Computed values

compound; space group; case; experiment; functional; remark; volume [Å³/atom]
LiSePS; Pm, No. 6; -; -; DFT-LDA; -; 17.8
rock salt mercury(II) sulfide; -; -; HgS (F-43m): volume = 25.05 Å³/atom (diffraction); r2SCAN meta-GGA; -; 21.2
ZrRh; Cmmm, No. 65; -; ZrRh (Pm-3m): volume = 17.24 Å³/atom (diffraction); DFT (PBEsol); -; 17.2
AgCdInS3; Cm, No. 8; -; -; HSE06 hybrid DFT; -; 25.1
SrLaAu4Sn4; P4mm; 1 + 1 superlattice; -; PET-MAD-S 1.6 (machine-learned potential); -; 24.7
BaSrMg6Ag4; Pmma; 2 + 2 superlattice; -; r2SCAN meta-GGA; -; 24.7
NiIrGe2; Pmc21; 1 + 1 superlattice; -; optB86b-vdW; -; 14.8
ZrNb2N; P4/nmm; -; -; LAK; -; 16.0
InSn; P4/mmm; 3 + 3 superlattice; -; DFT (PBEsol); -; 26.1
CrCoAl; I4mm, No. 107; -; -; MACE-MPA-0 (machine-learned potential); doubtful: it relaxed to a cell whose proportions differ from the given one's by over 8%; 11.8
InCrFBrCl; Pmmm, No. 47; superlattice with a 3 + 3 repeat; -; CHGNet 0.3.0 (machine-learned potential); -; 24.4
Au2Al; Pnma, No. 62; -; -; DFT (PBEsol); -; 16.2
ReSTe; F-43m, No. 216; -; volume = 21.11 Å³/atom (296 K, diffraction); DFT (PBEsol); -; 21.0
Cr2FeGa; Immm, No. 71; -; -; SevenNet-0 (machine-learned potential); -; 11.7
ZrSe; Cmcm, No. 63; -; -; DFT (PBEsol); -; 19.2
MoNi; Pmma, No. 51; -; -; r2SCAN meta-GGA; -; 12.9